crystal, space group, system, theory, remark, result, lab value
Ga₂TeSe, -, "neutral vacant tellurium site in a sheet, 32-atom simulation cell", GGA-PBEsol, -, calculated largest gap near E_F 1.034 eV; calculated electronic gap between occupied and empty levels 1.034 eV, -
NpAl₃, "Pm3̄m, #221", "neutral neptunium-on-aluminum antisite, 32-atom simulation cell", HSE, doubtful, calculated largest gap near E_F 0.399 eV; calculated electronic gap between occupied and empty levels 0.399 eV; net spin magnetization integrated over the cell 0.000 μB; max. atomic spin moment m_s 4.220 μB, -
Cs₂Pt₃Se₄, "Fmmm, #69", "phosphorus on the selenium site, substituted fraction x = 1/16", HSE, -, calculated largest gap near E_F 1.109 eV; calculated electronic gap between occupied and empty levels 0.979 eV; net spin magnetization integrated over the cell 1 μB; max. atomic spin moment m_s 0.249 μB, -
2H-WTe₂, -, -, HSE, -, calculated largest gap near E_F 1.231 eV; calculated electronic gap between occupied and empty levels 1.231 eV, "WTe2 (1T' monolayer, Pmn21): band gap 0.06 eV (monolayer, film, doped, ARPES)"
Y₂MnSe₄, "I4₁/amd, #141", -, HSEsol, -, calculated largest gap near E_F 1.518 eV; calculated electronic gap between occupied and empty levels 1.518 eV; max. atomic spin moment m_s 4.560 μB, -
C₃Se₂Cl₄, "P2₁/m, #11", -, optB88-vdW, -, calculated largest gap near E_F 1.697 eV; calculated electronic gap between occupied and empty levels 1.697 eV, -
InAl2BP4, R3m, "Ga substituting for Al (site 1 of 2), 1 in 8", r²SCAN+rVV10, -, calculated largest gap near E_F 0.327 eV; calculated electronic gap between occupied and empty levels 0.327 eV, -
Zn₃PBrI₂, "Pm, #6", "germanium on the phosphorus site, substituted fraction x = 1/4", r²SCAN, -, calculated largest gap near E_F 1.062 eV; calculated electronic gap between occupied and empty levels 0.168 eV, -
chalcopyrite CdGeP2, I-42d, -, LDA, -, calculated largest gap near E_F 0.660 eV; calculated electronic gap between occupied and empty levels 0.660 eV, band gap 1.8 eV (0 K)
InSiTe₃, "P3̄1m, #162", "beryllium on the indium site, substituted fraction x = 1/6", PBEsol+D3(BJ), -, calculated largest gap near E_F 0.225 eV; calculated electronic gap between occupied and empty levels 0.000 eV, -
PbSnS₂, "P1, #1", "germanium on the tin site (site 3 of 3), substituted fraction x = 1/6", B3PW91, doubtful, calculated largest gap near E_F 0.607 eV; calculated electronic gap between occupied and empty levels 0.607 eV, undoped PbSnS2 (Pnma): optical gap 1.05 eV
LiNbO₂, "P6₃/mmc, #194", "arsenic on the lithium site, substituted fraction x = 1/8", HSE, -, calculated largest gap near E_F 1.475 eV; calculated electronic gap between occupied and empty levels 1.475 eV; net spin magnetization integrated over the cell 2 μB; max. atomic spin moment m_s 0.745 μB, -
Mg₇ZnO₈, "Cm, #8", -, HSE, -, calculated largest gap near E_F 4.626 eV; calculated electronic gap between occupied and empty levels 4.626 eV, -
Al10Ge2O19, Cmc21, "N substituting for O (site 15 of 15), 1 in 38", HSE, -, calculated largest gap near E_F 3.404 eV; calculated electronic gap between occupied and empty levels 3.404 eV; net spin magnetization integrated over the cell 1 μB; max. atomic spin moment m_s 0.637 μB, -
NaCr₃O₈, "C2/m, #12", -, HSE, -, calculated largest gap near E_F 2.942 eV; calculated electronic gap between occupied and empty levels 2.942 eV; max. atomic spin moment m_s 2.536 μB, -
Ba₃HfTi₂O₉, "P3̄m1, #164", "gallium on the titanium site, substituted fraction x = 1/6", HSE, -, calculated largest gap near E_F 3.765 eV; calculated electronic gap between occupied and empty levels 0.000 eV; max. atomic spin moment m_s 0.065 μB, -
MoTe₂, -, 2D slab, N12-SX, -, calculated largest gap near E_F 1.522 eV; calculated electronic gap between occupied and empty levels 1.522 eV, -
CsNaTiO₃, "Cmcm, #63", "bromine on the oxygen site (6-fold site), substituted fraction x = 1/24", LDA, -, calculated largest gap near E_F 2.631 eV; calculated electronic gap between occupied and empty levels 0.363 eV, -
Zn3BPO7, Cm, "Cd substituting for Zn (site 1 of 3), 1 in 12", LDA, -, calculated largest gap near E_F 3.059 eV; calculated electronic gap between occupied and empty levels 3.059 eV, -
CaGa₄O₇, "C2/c, #15", "iridium on the gallium site (site 2 of 2), substituted fraction x = 1/8", GGA-PBEsol, doubtful, calculated largest gap near E_F 1.128 eV, -
Ge₃N₄, "P31c, #159", "cobalt on the germanium site (site 1 of 2), substituted fraction x = 1/12", HSE, doubtful, calculated largest gap near E_F 0.855 eV, -
CdAl₂SnO₆, "R3, #146", -, DD-r²SCANH, -, calculated largest gap near E_F 5.191 eV; calculated electronic gap between occupied and empty levels 5.191 eV, -
Na2LaTlI6, R3, "neutral Na vacancy (site 2 of 2), 30-atom cell", HSE, -, calculated largest gap near E_F 3.147 eV; calculated electronic gap between occupied and empty levels 0.391 eV; net spin magnetization integrated over the cell 1 μB; max. atomic spin moment m_s 0.224 μB, -
chalcopyrite CuInTe₂, -, "iron on the indium site, substituted fraction x = 1/8", HISS, "doubtful: the moment doesn't fit the electron count, so bands are partly filled on this k-mesh", calculated largest gap near E_F 1.257 eV; calculated electronic gap between occupied and empty levels 0.000 eV; net spin magnetization integrated over the cell 3.25 μB; max. atomic spin moment m_s 3.607 μB, undoped CuInTe2 (I-42d): band gap 0.95 eV
tetradymite (Bi₂Te₂S), "R3̄m, #166", -, LDA (VWN), -, calculated largest gap near E_F 0.252 eV; calculated electronic gap between occupied and empty levels 0.252 eV, "band gap 0.22 eV (polycrystal, from the Seebeck coefficient against temperature)"
KTlS₃, "Cc, #9", -, PBEsol+D3, -, calculated largest gap near E_F 0.908 eV; calculated electronic gap between occupied and empty levels 0.908 eV, -
Cd₂Zn₅Te₇, "R3m, #160", "mercury on the cadmium site (site 1 of 2), substituted fraction x = 1/6", HISS, -, calculated largest gap near E_F 2.007 eV; calculated electronic gap between occupied and empty levels 2.007 eV, -
Zn3Ta2O8, C2/c, "Zr substituting for Ta, 1 in 4", HISS, -, calculated largest gap near E_F 4.975 eV; calculated electronic gap between occupied and empty levels 1.063 eV; net spin magnetization integrated over the cell 1 μB; max. atomic spin moment m_s 0.729 μB, "undoped Zn3Ta2O8 (C2/c): band gap 4.5 eV (powder, UV-Vis diffuse reflectance)"
NiZnGeO₄, "Cmcm, #63", -, HSE, not the ground state, calculated largest gap near E_F 3.454 eV; calculated electronic gap between occupied and empty levels 3.454 eV; max. atomic spin moment m_s 1.763 μB, -
ScBiSb₂Se₆, -, 2D slab, HSE, -, calculated largest gap near E_F 1.365 eV; calculated electronic gap between occupied and empty levels 1.365 eV, -
ZrS2, -, "Cl substituting for S in a sheet, 1 in 24", HSE, -, calculated largest gap near E_F 1.969 eV; calculated electronic gap between occupied and empty levels 0.000 eV, -
tetragonal SrTiO₃, "I4/mcm, #140", "bismuth on the strontium site, substituted fraction x = 1/8", HSE, -, calculated largest gap near E_F 3.404 eV; calculated electronic gap between occupied and empty levels 0.000 eV, "undoped SrTiO3 (perovskite, I4/mcm): band gap 3.22 eV (single crystal, 8 K, photoluminescence)"